Computed values

B$_{2}$CN$_{2}$ in P3m1 was studied in r2SCAN+rVV10, where its ΔE$_{f}$ equals -1.12 eV atom⁻¹.
As measured, TaO2F (perovskite-type with empty A site, Pm-3m) has a band gap of 4.1 eV (powder, diffuse reflectance). Within r2SCAN+rVV10, tantalum dioxyfluoride in Cmcm is found to have a computed E$_{g}$^dir of 3.27 eV.